Relaxed structures from a DFT study of interstitial Cu in CdTe (F-43m)

They can include metastable forms and reference structures, such as a clean host or a free molecule. Learned potentials proposed many of the starting structures, and made any amorphous part.

A periodic cell (Cd27CuTe27, charge +1), relaxed in r2SCAN+rVV10:
55
Lattice="9.7754 0 -9.7754 0 9.7754 -9.7754 9.7754 9.7754 0" pbc="T T T"
Te 14.685 14.648 -17.952
Te 11.442 11.398 -17.941
Te 17.936 17.88 -17.94
Te 11.418 8.132 -14.671
Te 8.175 11.406 -14.666
Te 14.681 11.387 -14.691
Te 17.955 14.64 -14.684
Te 11.428 14.712 -14.643
Te 14.664 17.923 -14.649
Cu 13.716 15.662 -13.703
Cd 9.799 9.762 -13.05
Cd 6.646 6.532 -13.042
Cd 13.041 12.941 -13.046
Te 11.417 4.88 -11.424
Te 14.666 8.137 -11.423
Te 8.167 8.165 -11.387
Te 4.913 11.402 -11.415
Te 11.391 11.401 -11.407
Te 17.934 11.4 -11.442
Te 8.162 14.66 -11.43
Te 14.635 14.699 -11.429
Te 11.392 17.956 -11.39
Cd 9.752 0.032 -9.755
Cd 6.595 3.232 -9.767
Cd 9.818 6.525 -9.8
Cd 3.232 6.574 -9.756
Cd 6.519 9.801 -9.759
Cd 13.045 9.778 -9.813
Cd 9.774 13.063 -9.775
Te 8.165 4.917 -8.158
Te 11.407 8.167 -8.164
Te 8.158 11.416 -8.153
Te 14.663 11.408 -8.18
Te 11.425 14.655 -8.16
Te 4.905 8.145 -8.149
Cd 6.61 0.06 -6.613
Cd 9.781 3.229 -6.59
Cd 13.064 6.546 -6.631
Cd 3.284 3.281 -6.522
Cd 0.037 6.513 -6.523
Cd 6.522 6.531 -6.507
Cd 3.264 9.765 -6.52
Cd 9.78 9.802 -6.524
Cd 6.526 13.046 -6.527
Te 4.906 4.883 -4.896
Te 8.153 8.161 -4.907
Te 11.432 11.399 -4.913
Cd 0.04 3.253 -3.279
Cd 6.527 3.268 -3.269
Cd 3.273 6.514 -3.273
Cd 6.514 9.771 -3.264
Cd 3.242 0.035 -3.23
Cd 9.756 6.589 -3.234
Cd 3.277 3.271 -0.034
Cd 6.524 6.514 -0.042

A periodic cell (Cd27CuTe27, charge -1), relaxed in r2SCAN+rVV10:
55
Lattice="9.7754 0 -9.7754 0 9.7754 -9.7754 9.7754 9.7754 0" pbc="T T T"
Te 14.803 14.692 -18.057
Te 11.406 11.523 -17.934
Te 17.95 17.994 -17.943
Cd 12.995 9.863 -16.336
Cd 13.545 16.01 -15.831
Te 18.061 14.679 -14.795
Te 11.429 8.21 -14.663
Te 14.679 18.32 -14.671
Te 8.217 11.441 -14.627
Te 14.649 11.399 -14.648
Cu 14.556 13.932 -14.649
Te 11.333 14.658 -14.525
Cd 15.776 15.94 -13.584
Cd 9.817 3.362 -13.061
Cd 13.054 6.559 -13.047
Cd 9.607 9.609 -12.973
Cd 16.346 9.867 -12.986
Cd 12.826 12.956 -12.797
Te 7.929 7.833 -11.602
Te 11.407 4.966 -11.398
Te 14.662 8.216 -11.428
Te 17.944 11.525 -11.401
Te 8.168 14.66 -11.401
Te 11.399 17.987 -11.395
Te 11.285 11.181 -11.3
Te 4.93 11.437 -11.344
Te 14.542 14.645 -11.304
Cd 6.588 9.632 -9.918
Cd 9.79 0.104 -9.781
Cd 13.069 3.362 -9.8
Cd 9.761 6.694 -9.782
Cd 9.748 12.996 -9.754
Cd 6.504 3.352 -9.745
Cd 3.231 6.59 -9.721
Cd 12.967 9.626 -9.616
Te 8.183 11.229 -8.198
Te 14.629 11.432 -8.21
Te 11.395 14.653 -8.174
Te 8.158 4.952 -8.14
Te 4.885 8.201 -8.127
Te 11.571 7.854 -7.952
Cd 6.664 13.038 -6.657
Cd 6.6 0.193 -6.588
Cd 0.091 6.606 -6.571
Cd 9.905 9.651 -6.584
Cd 3.257 3.273 -6.527
Cd 9.779 3.362 -6.481
Cd 6.507 6.554 -6.503
Te 4.887 4.887 -4.888
Te 8.125 8.203 -4.883
Te 11.349 11.435 -4.928
Cd 6.526 3.273 -3.254
Cd 3.202 0.185 -3.198
Cd 9.726 6.596 -3.226
Cd 6.579 6.619 -0.088

A periodic cell (Cd27CuTe27, atomic moments summing to 0.5 μB), relaxed in r2SCAN+rVV10 with forces of up to 0.10 eV/Å left:
55
Lattice="9.7754 0 -9.7754 0 9.7754 -9.7754 9.7754 9.7754 0" pbc="T T T"
Te 14.748 14.661 -17.979
Te 11.406 11.472 -17.936
Te 17.939 17.964 -17.933
Cd 13.023 9.857 -16.309
Cd 13.211 16.196 -16.172
Te 11.421 8.186 -14.678
Te 8.17 11.437 -14.651
Te 17.996 14.651 -14.741
Te 14.667 18.056 -14.676
Te 14.645 11.479 -14.637
Cu 14.477 14.141 -14.643
Te 11.427 14.634 -14.586
Cd 16.081 16.096 -13.261
Cd 9.815 3.309 -13.039
Cd 13.048 6.569 -13.04
Cd 9.665 9.68 -13.043
Cd 16.328 9.852 -13.011
Cd 12.857 12.93 -12.816
Te 8.006 7.971 -11.531
Te 11.417 4.939 -11.408
Te 14.688 8.184 -11.417
Te 4.915 11.433 -11.394
Te 17.942 11.478 -11.397
Te 14.579 14.627 -11.363
Te 8.187 14.655 -11.405
Te 11.413 17.971 -11.403
Te 11.303 11.224 -11.316
Cd 6.527 9.704 -9.865
Cd 9.784 0.059 -9.779
Cd 6.522 3.31 -9.751
Cd 13.051 3.313 -9.796
Cd 9.755 6.588 -9.801
Cd 3.235 6.57 -9.747
Cd 13.051 9.7 -9.683
Cd 9.749 12.998 -9.743
Te 8.154 11.283 -8.165
Te 14.653 11.428 -8.158
Te 11.398 14.651 -8.171
Te 8.154 4.933 -8.137
Te 11.475 8.008 -8.067
Te 4.878 8.186 -8.137
Cd 0.053 6.568 -6.559
Cd 6.621 13.023 -6.601
Cd 6.553 0.086 -6.539
Cd 3.267 3.3 -6.517
Cd 9.784 3.317 -6.505
Cd 6.52 6.571 -6.513
Cd 9.854 9.723 -6.517
Te 4.894 4.918 -4.891
Te 8.15 8.178 -4.87
Te 11.403 11.428 -4.909
Cd 6.523 3.301 -3.261
Cd 3.255 0.089 -3.243
Cd 9.783 6.563 -3.237
Cd 6.576 6.565 -0.048

A periodic cell (Cd27CuTe27, charge +1), relaxed in r2SCAN+rVV10 with forces of up to 0.14 eV/Å left:
55
Lattice="9.7754 0 -9.7754 0 9.7754 -9.7754 9.7754 9.7754 0" pbc="T T T"
Te 11.413 11.378 -17.969
Te 14.656 14.642 -17.949
Te 17.918 17.891 -17.949
Cd 13.008 9.766 -16.303
Cd 9.773 12.905 -16.315
Te 11.39 8.121 -14.69
Te 8.128 11.362 -14.667
Te 14.653 11.398 -14.706
Te 17.913 14.647 -14.69
Te 11.392 14.671 -14.716
Te 14.662 17.91 -14.688
Cd 16.309 16.305 -13.074
Cd 9.779 9.749 -13.049
Cd 16.219 9.823 -12.985
Cd 13.06 13 -13.004
Cd 9.777 16.307 -12.944
Te 11.389 4.87 -11.425
Te 8.136 8.132 -11.423
Te 14.65 8.105 -11.43
Te 4.876 11.397 -11.433
Te 11.387 11.388 -11.431
Te 17.941 11.394 -11.427
Te 8.127 14.634 -11.428
Te 14.669 14.678 -11.43
Te 11.43 17.935 -11.426
Cd 9.798 6.547 -9.82
Cd 6.515 9.789 -9.815
Cd 13.053 9.793 -9.817
Cd 9.766 13.03 -9.793
Cd 16.238 12.983 -9.829
Cd 13.012 16.283 -9.787
Te 8.163 4.892 -8.172
Te 4.861 8.16 -8.196
Te 11.417 8.151 -8.188
Te 8.131 11.39 -8.177
Te 14.661 11.385 -8.151
Te 11.392 14.643 -8.173
Cd 13.069 6.55 -6.576
Cd 9.806 9.813 -6.579
Cd 6.387 6.542 -6.539
Cd 16.3 9.754 -6.548
Cd 6.524 13.044 -6.548
Cd 13.02 13.038 -6.545
Cd 9.769 16.279 -6.541
Cu 9.146 5.911 -5.914
Te 4.866 4.864 -4.902
Te 8.155 8.146 -4.929
Te 11.399 11.397 -4.913
Cd 6.504 3.25 -3.287
Cd 3.227 6.508 -3.28
Cd 13.046 9.794 -3.305
Cd 9.777 13.048 -3.298
Cd 3.258 3.268 -0.034
Cd 6.514 6.507 -0.016
Cd 9.765 9.751 -0.013

A periodic cell (Cd27CuTe27, charge +1), relaxed in r2SCAN+rVV10 with forces of up to 0.15 eV/Å left:
55
Lattice="9.7754 0 -9.7754 0 9.7754 -9.7754 9.7754 9.7754 0" pbc="T T T"
Te 11.406 11.389 -17.955
Te 14.66 14.624 -17.969
Te 17.916 17.895 -18.007
Cd 13.033 9.807 -16.313
Cd 19.497 16.337 -16.325
Cd 16.305 19.513 -16.336
Te 11.424 8.105 -14.723
Te 8.133 11.393 -14.725
Te 14.701 11.373 -14.691
Te 11.394 14.649 -14.704
Te 17.925 14.625 -14.715
Te 14.638 17.896 -14.714
Cd 9.711 9.712 -13.159
Cd 13.053 13.022 -13.17
Cd 16.315 16.319 -13.141
Te 14.663 8.094 -11.46
Te 8.145 14.625 -11.465
Te 11.389 17.926 -11.452
Te 11.404 4.857 -11.442
Te 8.139 8.108 -11.441
Te 11.417 11.338 -11.442
Te 4.881 11.37 -11.445
Te 17.921 11.404 -11.439
Te 14.641 14.628 -11.391
Cu 12.414 13.537 -10.445
Cd 6.555 3.237 -9.766
Cd 9.784 6.495 -9.818
Cd 3.285 6.685 -9.776
Cd 13.072 9.702 -9.789
Cd 6.518 9.773 -9.828
Cd 9.683 12.995 -9.808
Te 8.153 4.886 -8.168
Te 11.4 8.109 -8.186
Te 8.151 11.348 -8.167
Te 14.671 11.362 -8.182
Te 11.45 14.631 -8.201
Te 4.932 8.168 -8.126
Cd 9.784 3.254 -6.562
Cd 13.034 6.488 -6.572
Cd 6.518 13.021 -6.574
Cd 3.303 3.222 -6.511
Cd 6.544 6.514 -6.521
Cd 9.8 9.745 -6.538
Te 4.901 4.869 -4.92
Te 8.159 8.136 -4.901
Te 11.402 11.388 -4.926
Cd 6.501 3.23 -3.293
Cd 3.251 6.484 -3.292
Cd 9.779 6.513 -3.286
Cd 6.533 9.758 -3.259
Cd 13.032 9.776 -3.301
Cd 9.784 13.028 -3.292
Cd 6.511 6.473 -0.052
Cd 3.256 3.239 -0.043
Cd 9.777 9.8 -0.038

A periodic cell (Cd27CuTe27, charge +1), relaxed in r2SCAN+rVV10 with forces of up to 0.12 eV/Å left:
55
Lattice="9.7754 0 -9.7754 0 9.7754 -9.7754 9.7754 9.7754 0" pbc="T T T"
Te 17.949 17.898 -17.978
Te 11.4 11.39 -17.931
Te 14.612 14.634 -17.909
Cd 9.782 6.498 -16.227
Te 11.414 8.138 -14.687
Te 8.153 11.386 -14.685
Te 14.643 11.385 -14.687
Te 11.364 14.644 -14.663
Te 17.903 14.617 -14.696
Te 14.66 17.881 -14.698
Cd 9.753 9.736 -13.053
Cd 13.02 13.031 -13.071
Cd 16.294 16.267 -13.063
Cd 12.999 6.5 -13.037
Te 11.387 11.377 -11.457
Te 11.41 17.913 -11.453
Te 11.385 4.851 -11.433
Te 8.139 8.103 -11.433
Te 14.617 8.158 -11.448
Te 4.866 11.372 -11.41
Te 17.902 11.382 -11.431
Te 14.661 14.624 -11.445
Te 8.108 14.679 -11.399
Cd 9.768 6.491 -9.796
Cd 16.13 6.55 -9.76
Cd 3.314 6.551 -9.85
Cd 6.527 9.749 -9.815
Cd 12.989 9.774 -9.792
Cd 9.758 12.925 -9.804
Cd 16.302 13.042 -9.804
Cu 9.231 15.697 -9.244
Te 8.139 4.864 -8.164
Te 4.894 8.131 -8.169
Te 11.382 8.121 -8.174
Te 8.122 11.364 -8.159
Te 14.653 11.389 -8.195
Te 11.418 14.664 -8.214
Cd 6.533 6.521 -6.551
Cd 3.266 9.769 -6.553
Cd 6.457 0.035 -6.49
Cd 3.298 3.203 -6.477
Cd 9.775 3.262 -6.544
Cd 12.978 6.513 -6.516
Cd 9.761 9.745 -6.541
Cd 6.491 13.011 -6.545
Te 4.882 4.901 -4.908
Te 8.124 8.132 -4.901
Te 11.38 11.38 -4.921
Cd 6.435 3.184 -3.321
Cd 9.752 6.529 -3.28
Cd 6.502 9.779 -3.289
Cd 13.043 9.776 -3.314
Cd 9.757 13.014 -3.277
Cd 0.041 0.037 -0.062
Cd 3.236 3.254 -0.02

A periodic cell (Cd27CuTe27, charge +1), relaxed in r2SCAN+rVV10 with forces of up to 0.16 eV/Å left:
55
Lattice="9.7754 0 -9.7754 0 9.7754 -9.7754 9.7754 9.7754 0" pbc="T T T"
Te 11.329 11.44 -17.873
Te 14.641 14.642 -17.911
Te 17.887 17.919 -17.903
Cd 9.751 6.542 -16.275
Cd 16.273 13.048 -16.262
Cd 12.971 9.814 -16.231
Te 17.903 14.663 -14.656
Te 14.657 17.891 -14.69
Te 11.365 8.15 -14.642
Te 8.079 11.419 -14.627
Te 14.637 11.412 -14.648
Te 11.401 14.71 -14.606
Cd 12.996 6.537 -13.003
Cd 9.736 9.796 -13.027
Cd 16.246 9.795 -13.001
Cd 12.992 13.011 -13.008
Cd 19.511 13.045 -13.02
Cd 16.258 16.28 -13.033
Te 11.383 4.865 -11.396
Te 8.136 8.107 -11.426
Te 14.624 8.151 -11.386
Te 4.851 11.339 -11.37
Te 11.358 11.396 -11.39
Te 17.892 11.405 -11.394
Te 14.646 14.629 -11.413
Te 8.134 14.698 -11.364
Te 11.482 17.992 -11.317
Cd 9.77 6.517 -9.776
Cd 16.241 6.54 -9.755
Cd 6.597 9.766 -9.782
Cd 12.987 9.777 -9.765
Cu 3.072 10.076 -9.767
Cd 9.74 13.026 -9.762
Cd 16.248 13.012 -9.758
Cd 13.021 16.189 -9.753
Cd 13.006 3.282 -9.748
Cd 19.471 9.8 -9.727
Te 8.065 4.932 -8.164
Te 4.783 8.224 -8.216
Te 11.367 8.136 -8.14
Te 8.119 11.409 -8.118
Te 14.611 11.397 -8.138
Te 11.35 14.648 -8.124
Cd 13.004 6.524 -6.539
Cd 6.455 6.591 -6.513
Cd 9.754 9.778 -6.514
Cd 16.26 9.805 -6.521
Cd 12.989 13.031 -6.51
Cd 9.617 3.442 -6.379
Te 4.823 4.918 -4.901
Te 8.107 8.176 -4.871
Te 11.358 11.404 -4.88
Cd 13.043 9.783 -3.358
Cd 6.498 3.377 -3.261
Cd 9.745 6.59 -3.226

A periodic cell (Cd27CuTe27, charge -1), relaxed in r2SCAN+rVV10 with forces of up to 0.11 eV/Å left:
55
Lattice="9.7754 0 -9.7754 0 9.7754 -9.7754 9.7754 9.7754 0" pbc="T T T"
Te 14.803 14.694 -18.055
Te 11.411 11.51 -17.932
Te 17.96 17.978 -17.943
Cd 13.002 9.851 -16.326
Cd 13.481 16.091 -15.91
Cu 14.402 13.935 -14.758
Te 18.082 14.679 -14.774
Te 11.426 8.213 -14.652
Te 14.698 18.311 -14.661
Te 8.221 11.444 -14.628
Te 14.637 11.397 -14.64
Te 11.352 14.648 -14.534
Cd 15.709 15.852 -13.661
Cd 9.832 3.354 -13.04
Cd 13.049 6.562 -13.039
Cd 9.602 9.614 -12.963
Cd 16.35 9.863 -12.988
Cd 12.841 12.952 -12.773
Te 7.912 7.836 -11.613
Te 11.411 4.973 -11.382
Te 14.67 8.214 -11.424
Te 17.951 11.512 -11.392
Te 8.186 14.655 -11.406
Te 11.412 17.975 -11.392
Te 11.283 11.187 -11.296
Te 4.935 11.444 -11.343
Te 14.556 14.647 -11.297
Cd 6.598 9.64 -9.915
Cd 9.799 0.088 -9.778
Cd 13.068 3.357 -9.794
Cd 9.745 6.712 -9.799
Cd 6.519 3.352 -9.742
Cd 3.237 6.578 -9.713
Cd 9.744 12.993 -9.735
Cd 12.986 9.645 -9.624
Te 8.161 11.25 -8.174
Te 14.643 11.435 -8.201
Te 11.402 14.646 -8.163
Te 8.171 4.958 -8.14
Te 4.89 8.201 -8.129
Te 11.553 7.885 -7.971
Cd 6.614 0.181 -6.589
Cd 0.099 6.6 -6.561
Cd 9.895 9.676 -6.574
Cd 6.65 13.06 -6.61
Cd 3.27 3.273 -6.515
Cd 9.785 3.356 -6.487
Cd 6.515 6.561 -6.508
Te 4.893 4.898 -4.885
Te 8.136 8.199 -4.879
Te 11.364 11.434 -4.916
Cd 6.53 3.279 -3.259
Cd 3.217 0.175 -3.19
Cd 9.746 6.588 -3.23
Cd 6.59 6.606 -0.094

A periodic cell (Cd64CuTe64, charge +1), relaxed in r2SCAN+rVV10:
129
Lattice="-13.0339 0 13.0339 0 13.0339 13.0339 -13.0339 13.0339 0" pbc="T T T"
Cd -0.027 0.033 0.027
Cd -3.255 3.262 0.005
Cd -9.815 9.819 0.04
Cd -3.253 0.014 3.25
Cd -6.511 3.27 3.25
Cd -0.006 3.261 3.255
Cd -9.772 6.526 3.264
Cd -13.038 9.786 3.267
Cd -6.52 9.781 3.268
Cd -9.785 13.041 3.269
Te -4.884 4.893 4.882
Te -8.144 8.15 4.888
Te -11.406 11.407 4.89
Te -14.661 14.666 4.889
Cd -6.438 0.042 6.434
Cd -9.772 3.275 6.518
Cd -3.252 3.268 6.508
Cd -13.023 6.518 6.513
Cd -6.513 6.521 6.51
Cd -16.265 9.772 6.514
Cd -9.775 9.778 6.516
Cd -3.265 9.782 6.517
Cd -13.035 13.034 6.513
Cd -6.515 13.029 6.514
Cd -9.775 16.266 6.512
Te -8.141 4.897 8.14
Te -11.399 8.146 8.141
Te -4.89 8.152 8.138
Te -14.658 11.405 8.147
Te -8.144 11.405 8.14
Te -17.916 14.668 8.149
Te -11.407 14.657 8.145
Te -14.654 17.933 8.145
Cd -9.805 0.042 9.808
Cd -13.032 3.269 9.78
Cd -6.518 3.273 9.77
Cd -16.258 6.516 9.773
Cd -9.772 6.521 9.772
Cd -3.265 6.528 9.766
Cd -19.426 9.794 9.788
Cd -13.023 9.775 9.77
Cd -6.517 9.78 9.771
Cd -0.042 9.825 9.812
Cd -16.279 13.036 9.771
Cd -9.773 13.029 9.769
Cd -3.269 13.044 9.781
Cd -13.039 16.281 9.765
Cd -6.518 16.271 9.77
Cd -9.792 19.445 9.783
Te -11.401 4.892 11.402
Te -8.142 8.148 11.398
Te -14.654 8.15 11.405
Te -17.906 11.437 11.44
Te -11.404 11.408 11.399
Te -4.892 11.409 11.402
Te -21.175 14.678 11.409
Te -14.667 14.668 11.404
Te -8.15 14.661 11.402
Te -17.915 17.924 11.395
Te -11.437 17.914 11.426
Te -14.675 21.186 11.405
Cd -9.779 3.269 13.034
Cd -13.028 6.516 13.031
Cd -6.514 6.519 13.021
Cd -16.269 9.777 13.037
Cd -9.772 9.778 13.02
Cd -3.268 9.788 13.033
Cd -13.029 13.038 13.025
Cd -6.516 13.039 13.03
Cd -16.294 16.299 13.031
Cd -9.772 16.288 13.03
Cd -13.055 19.573 13.049
Cd -19.483 6.469 13.05
Cd -19.567 13.059 13.057
Te -14.662 4.896 14.662
Te -17.918 8.161 14.661
Te -11.403 8.152 14.655
Te -21.181 11.415 14.676
Te -14.659 11.415 14.663
Te -8.148 11.409 14.653
Te -24.435 14.673 14.668
Te -17.918 14.673 14.666
Te -11.406 14.672 14.658
Te -4.891 14.668 14.659
Te -21.17 17.921 14.654
Te -14.67 17.925 14.664
Te -8.15 17.932 14.653
Te -17.917 21.176 14.653
Te -11.413 21.183 14.674
Te -14.668 24.439 14.667
Cd -16.286 6.52 16.291
Cd -9.771 6.519 16.26
Cd -13.029 9.78 16.276
Cd -6.516 9.775 16.26
Cd -16.291 13.041 16.291
Cd -9.77 13.043 16.27
Cd -19.551 16.298 16.293
Cd -13.034 16.3 16.288
Cd -16.296 19.554 16.292
Te -14.654 8.162 17.92
Te -17.916 11.407 17.914
Te -11.427 11.441 17.907
Te -21.172 14.66 17.916
Te -14.665 14.675 17.917
Te -8.152 14.67 17.913
Te -24.408 17.913 17.905
Te -17.924 17.928 17.922
Te -11.398 17.922 17.913
Te -21.168 21.171 17.9
Te -14.657 21.173 17.916
Te -17.902 24.411 17.899
Cd -9.774 9.804 19.434
Cd -13.042 6.471 19.487
Cd -16.294 16.299 19.549
Cd -19.55 19.55 19.547
Cd -13.051 13.061 19.563
Te -14.674 11.42 21.178
Te -17.919 14.662 21.17
Te -11.405 14.677 21.177
Te -21.174 17.907 21.165
Te -14.653 17.919 21.17
Te -24.428 21.225 21.207
Te -17.901 21.166 21.169
Te -21.189 24.447 21.202
Cu -22.149 22.184 22.161
Te -14.668 14.674 24.435
Te -17.907 17.912 24.408
Te -21.21 21.214 24.431
Te -24.456 24.468 24.456

A periodic cell (Cd64CuTe64, charge +1), relaxed in r2SCAN+rVV10:
129
Lattice="-13.0339 0 13.0339 0 13.0339 13.0339 -13.0339 13.0339 0" pbc="T T T"
Cd -0.003 0.004 0.005
Cd -3.259 3.258 0.005
Cd -3.258 0.007 3.26
Cd -6.509 3.259 3.257
Cd -0.012 3.261 3.264
Cd -9.755 6.523 3.252
Cd -3.26 6.509 3.26
Cd -13.028 9.792 3.255
Cd -6.514 9.752 3.258
Cd -9.802 13.04 3.263
Te -4.887 4.881 4.888
Te -8.142 8.143 4.897
Te -11.408 11.406 4.9
Te -14.668 14.66 4.892
Cd -6.511 0.004 6.514
Cd -9.75 3.265 6.511
Cd -3.261 3.26 6.516
Cd -13.009 6.537 6.504
Cd -6.509 6.513 6.516
Cd -0.01 6.517 6.52
Cd -16.286 9.797 6.515
Cd -9.775 9.777 6.517
Cd -3.255 9.754 6.521
Cd -13.043 13.043 6.521
Cd -6.526 13.023 6.523
Cd -9.814 16.305 6.537
Te -17.924 14.661 8.146
Te -14.669 17.917 8.147
Te -8.141 4.889 8.154
Te -11.4 8.149 8.154
Te -4.891 8.141 8.151
Te -14.664 11.408 8.157
Te -8.148 11.401 8.151
Te -11.419 14.66 8.16
Cd -13.032 3.26 9.796
Cd -6.509 3.263 9.768
Cd -16.29 6.513 9.787
Cd -9.771 6.523 9.777
Cd -3.259 6.515 9.773
Cd -13.034 9.781 9.775
Cd -6.515 9.777 9.777
Cd -22.807 13.032 9.779
Cd -16.293 13.048 9.77
Cd -9.778 13.039 9.777
Cd -3.256 13.031 9.796
Cd -13.047 16.298 9.779
Cd -6.509 16.288 9.787
Cd -9.777 19.551 9.779
Cd -13.031 22.804 9.781
Te -11.406 4.898 11.408
Te -14.659 8.143 11.402
Te -8.152 8.152 11.407
Te -17.916 11.412 11.415
Te -11.407 11.403 11.403
Te -4.89 11.4 11.407
Te -21.171 14.675 11.421
Te -14.677 14.664 11.412
Te -8.138 14.655 11.4
Te -17.931 17.922 11.408
Te -11.401 17.911 11.403
Te -14.671 21.177 11.404
Cd -9.799 3.26 13.037
Cd -13.042 6.518 13.042
Cd -6.509 6.543 13.023
Cd -16.3 9.757 13.03
Cd -9.778 9.785 13.034
Cd -3.253 9.788 13.034
Cd -19.617 12.97 13.008
Cd -6.512 13.039 13.037
Cd -13.026 13.051 13.016
Cd -16.288 16.32 13.016
Cd -9.756 16.298 13.024
Cd -6.512 19.544 13.031
Cd -13.015 19.568 13.013
Cd -9.78 22.803 13.033
Te -14.651 11.399 14.637
Te -21.205 17.957 14.641
Te -14.666 4.882 14.663
Te -17.919 8.134 14.663
Te -11.414 8.156 14.659
Te -21.19 11.396 14.694
Te -8.142 11.4 14.661
Te -24.447 14.666 14.669
Te -17.935 14.698 14.688
Te -11.387 14.652 14.651
Te -4.885 14.658 14.664
Te -14.652 17.926 14.654
Te -8.138 17.916 14.662
Te -17.922 21.185 14.664
Te -11.404 21.174 14.672
Te -14.663 24.441 14.666
Cd -12.964 16.334 16.245
Cd -9.806 6.532 16.3
Cd -13.044 9.771 16.295
Cd -6.507 9.792 16.291
Cd -16.293 12.937 16.284
Cd -9.757 13.04 16.29
Cd -19.696 16.331 16.318
Cd -16.244 19.606 16.256
Cu -16.848 15.697 16.873
Te -14.666 8.139 17.918
Te -17.932 11.386 17.934
Te -11.413 11.414 17.909
Te -14.64 14.686 17.881
Te -8.138 14.66 17.92
Te -24.449 17.921 17.922
Te -17.881 17.917 17.889
Te -11.386 17.923 17.924
Te -21.165 21.168 17.909
Te -14.655 21.19 17.93
Te -17.917 24.438 17.923
Te -21.211 14.65 17.953
Cd -9.778 9.775 19.55
Cd -12.997 12.982 19.613
Cd -19.6 19.583 19.607
Cd -16.271 16.291 19.651
Te -14.678 11.399 21.183
Te -17.926 14.644 21.188
Te -11.406 14.677 21.172
Te -21.175 17.899 21.182
Te -14.633 17.94 21.183
Te -24.437 21.173 21.178
Te -17.903 21.168 21.169
Te -21.178 24.434 21.177
Cd -19.553 22.807 22.808
Te -14.663 14.661 24.441
Te -17.915 17.914 24.437
Te -21.176 21.175 24.44
Te -24.439 24.437 24.442

A periodic cell (Cd27CuTe27, charge +1), relaxed in HSE06:
55
Lattice="9.7754 0 -9.7754 0 9.7754 -9.7754 9.7754 9.7754 0" pbc="T T T"
Te 14.685 14.649 -17.952
Te 11.437 11.4 -17.937
Te 17.937 17.885 -17.941
Te 11.419 8.134 -14.673
Te 8.171 11.409 -14.67
Te 14.679 11.391 -14.688
Te 17.951 14.644 -14.682
Te 11.424 14.699 -14.653
Te 14.673 17.927 -14.658
Cu 13.699 15.674 -13.688
Cd 9.797 9.767 -13.055
Cd 6.656 6.543 -13.032
Cd 13.029 12.93 -13.034
Te 11.421 4.88 -11.425
Te 14.669 8.137 -11.424
Te 8.174 8.173 -11.383
Te 4.914 11.403 -11.42
Te 11.386 11.393 -11.399
Te 17.934 11.4 -11.44
Te 8.16 14.659 -11.43
Te 14.649 14.687 -11.422
Te 11.396 17.951 -11.394
Cd 9.757 0.032 -9.758
Cd 6.598 3.228 -9.762
Cd 9.811 6.519 -9.8
Cd 3.236 6.569 -9.755
Cd 6.518 9.8 -9.762
Cd 13.053 9.78 -9.808
Cd 9.775 13.064 -9.776
Te 8.162 4.911 -8.154
Te 4.905 8.143 -8.15
Te 11.395 8.176 -8.176
Te 8.16 11.412 -8.158
Te 14.668 11.41 -8.173
Te 11.426 14.655 -8.159
Cd 6.611 0.061 -6.612
Cd 9.776 3.228 -6.586
Cd 13.051 6.556 -6.644
Cd 3.283 3.28 -6.522
Cd 0.034 6.515 -6.525
Cd 6.52 6.53 -6.508
Cd 3.266 9.764 -6.523
Cd 9.778 9.805 -6.519
Cd 6.531 13.042 -6.529
Te 4.906 4.882 -4.899
Te 8.154 8.155 -4.907
Te 11.433 11.402 -4.912
Cd 0.038 3.256 -3.277
Cd 6.528 3.271 -3.272
Cd 3.275 6.515 -3.275
Cd 6.518 9.771 -3.267
Cd 3.246 0.037 -3.234
Cd 9.757 6.578 -3.237
Cd 3.276 3.266 -0.033
Cd 6.526 6.517 -0.039

A periodic cell (Cd27CuTe27, net moment 1 μB), relaxed in HSE06:
55
Lattice="9.7754 0 -9.7754 0 9.7754 -9.7754 9.7754 9.7754 0" pbc="T T T"
Te 14.687 14.652 -17.956
Te 11.435 11.406 -17.937
Te 17.938 17.899 -17.939
Te 11.417 8.137 -14.675
Te 8.171 11.414 -14.675
Te 14.68 11.391 -14.685
Te 17.955 14.649 -14.685
Te 14.669 17.935 -14.663
Te 11.414 14.694 -14.639
Cu 13.744 15.615 -13.736
Cd 9.787 9.773 -13.061
Cd 6.632 6.534 -13.043
Cd 13.026 12.924 -13.024
Te 11.421 4.885 -11.423
Te 14.672 8.141 -11.422
Te 8.167 8.164 -11.394
Te 4.913 11.405 -11.423
Te 11.382 11.381 -11.392
Te 17.936 11.407 -11.438
Te 8.155 14.658 -11.427
Te 14.636 14.685 -11.408
Te 11.397 17.95 -11.395
Cd 9.762 0.032 -9.764
Cd 6.58 3.243 -9.775
Cd 9.807 6.525 -9.797
Cd 3.233 6.567 -9.754
Cd 6.522 9.8 -9.77
Cd 13.063 9.784 -9.792
Cd 9.778 13.068 -9.777
Te 8.166 4.912 -8.158
Te 4.906 8.148 -8.152
Te 11.402 8.17 -8.168
Te 8.16 11.412 -8.157
Te 14.675 11.417 -8.172
Te 11.426 14.655 -8.154
Cd 6.582 0.045 -6.583
Cd 9.784 3.242 -6.569
Cd 13.055 6.545 -6.631
Cd 3.288 3.272 -6.528
Cd 0.028 6.518 -6.534
Cd 6.525 6.53 -6.517
Cd 3.265 9.77 -6.525
Cd 9.784 9.806 -6.517
Cd 6.529 13.05 -6.526
Te 4.906 4.887 -4.9
Te 8.157 8.154 -4.908
Te 11.434 11.407 -4.909
Cd 0.035 3.259 -3.279
Cd 6.531 3.267 -3.278
Cd 3.275 6.52 -3.274
Cd 6.527 9.774 -3.268
Cd 3.248 0.03 -3.241
Cd 9.757 6.572 -3.233
Cd 3.279 3.263 -0.031
Cd 6.534 6.524 -0.03
